Calculated properties

DFT (r2SCAN) predicts that Be2Cu5In in P4/mmm has a volume per atom of 11.7 Å³ per atom. HSE06+D3 predicts that K2S5Sn2 in C2/c has a volume per atom of 25.2 Å³ per atom. r2SCAN+rVV10 gives AsBaCs in P4/nmm a volume per atom of 44.3 Å³ per atom. DFT-PBEsol gives zinc metal (Zn) in P-3m1 a volume per atom of 14.2 Å³ per atom. Experiment gives Zn (P63/mmc) a volume of 15.21 Å³/atom (diffraction). r2SCAN+rVV10 predicts that B3N3Na2S in P321 has a volume per atom of 14.1 Å³ per atom. DFT (r2SCAN) gives NpAuPb in F-43m a volume per atom of 27.6 Å³ per atom. DFT (r2SCAN) gives O4Rb4Sn in P-1 a volume per atom of 22.6 Å³ per atom. Experiment gives it a volume of 22.45 Å³/atom (293 K, diffraction). DFT (r2SCAN) gives Ba2Cu13Sc2 in P3m1 a volume per atom of 19.8 Å³ per atom. DFT (r2SCAN) predicts that K5N3O10 in Imm2 has a volume per atom of 14.6 Å³ per atom. DFT (r2SCAN) gives Be4Fe8HSi4 in Pm (ISPIN = 1) a volume per atom of 9.1 Å³ per atom. DFT-PBEsol gives α-titanium aluminium carbide 312 a volume per atom of 12.4 Å³ per atom. DFT (r2SCAN) gives PbS4Tm2 in Pnma a volume per atom of 23.8 Å³ per atom. DFT (r2SCAN) predicts that rutile-type palladium difluoride has a volume per atom of 14.0 Å³ per atom. In experiments on it, the volume is 13.87 Å³/atom (diffraction). DFT-PBE predicts that Os2P in Fm-3m has a volume per atom of 14.5 Å³ per atom. DFT (r2SCAN) gives GaGeMgNi2 in P3m1 a volume per atom of 14.3 Å³ per atom. DFT (r2SCAN) gives NdO5SiTm in P21/c a volume per atom of 12.8 Å³ per atom.